MS1 predicts that FeB in Pnma (udud magnetic order) has a largest spin moment on one atom of 1.478 μB and an energy relative to the parallel start of -24.12 meV per Fe atom. As measured, FeB (Pnma) has an ordered moment of 1.1 μB (for Fe, 4 K, magnetisation).